{"formula": "rhombohedral Ga2BiLaO6", "sg": "R3", "xc": "SevenNet-0+D3(BJ) (machine-learned potential)", "volume per atom [Å3/atom]": 12.0}
{"formula": "rhombohedral PbB2SnO6", "sg": "R-3", "xc": "r2SCAN", "direction-averaged hole mass mh (harmonic mean) [m_0]": 1.880}
{"formula": "zinc-blende GaSb", "sg": "F-43m", "lab value": "shear modulus 34.2 GPa (isotropic average of measured elastic constants), Young's modulus 76 GPa (cubic, 298 K), C11 88.87 GPa (single crystal, 293 K, ultrasonic), C12 40.23 GPa (single crystal, 300 K), C44 43.2 GPa (cubic), Poisson's ratio 0.3 (sphalerite)", "xc": "PBE+D3(BJ)", "Hill shear modulus [GPa]": 30.30, "isotropic Young's modulus in the Voigt–Reuss–Hill (VRH) scheme [GPa]": 75.81, "elastic stiffness coefficient c11 [GPa]": 78.90, "elastic stiffness coefficient c12 [GPa]": 36.70, "elastic stiffness coefficient c44 [GPa]": 38.61, "polycrystalline Poisson's ratio ν (Hill average)": 0.251}
{"formula": "monoclinic ordered Zr0.75Ti0.25Si", "sg": "Pm", "case": "-1% uniaxial strain along [010]", "xc": "PBEsol", "density of states N(E) averaged over approximately EF ± 0.2 eV [states/eV per atom]": 0.288, "strain energy per atom [meV per atom]": 1.153, "uniaxial stress (tension positive) [GPa]": -1.990}
{"formula": "CdI2-type HfS2", "case": "+2.25% shear strain between [1-100] and [11-20]", "xc": "PBE+D3(BJ)", "mean nearest-neighbour (NN) spacing [Å]": 2.527, "shortest Hf–X distance (X in the first shell) [Å]": 2.527, "maximum first-shell bond length around hafnium [Å]": 2.545}
{"formula": "trigonal K3IBr2", "sg": "P-3m1", "xc": "LDA", "Hill shear modulus [GPa]": 9.24, "isotropic Young's modulus in the Voigt–Reuss–Hill (VRH) scheme [GPa]": 23.75, "elastic stiffness coefficient c11 [GPa]": 30.52, "elastic stiffness coefficient c12 [GPa]": 9.93, "elastic stiffness coefficient c13 [GPa]": 15.06}
{"formula": "GeSi2N4", "sg": "Pm", "case": "-2.25% biaxial strain in the (010) plane", "xc": "GFN1-xTB (tight binding)", "effective mass of electrons [m_0]": 0.84}
{"formula": "tetragonal TiZrBa2O6", "sg": "P4/mmm", "case": "+3% biaxial strain in the (110) plane", "xc": "PBE", "volume per atom [Å3/atom]": 14.7}
{"formula": "MoNbAl4", "sg": "P2", "case": "at 5 GPa", "xc": "PBE", "density of states N(E) averaged over approximately EF ± 0.4 eV [states/eV per atom]": 0.751}
{"formula": "ScBiFe2O6", "sg": "R3", "xc": "LDA", "remark": "doubtful", "direction-averaged hole mass mh (harmonic mean) [m_0]": 1.376}
{"formula": "hexagonal PbMgLi2", "sg": "P63/mmc", "case": "+2.4% biaxial strain in the (10-10) plane", "xc": "r2SCAN", "strain energy per atom [meV per atom]": 4.848, "mean in-plane stress σ∥ (positive = tensile) [GPa]": 1.375}
{"formula": "tetragonal TiHfSrBaO6", "sg": "P42/mmc", "xc": "PBEsol", "remark": "doubtful", "direction-averaged hole mass mh (harmonic mean) [m_0]": 1.265}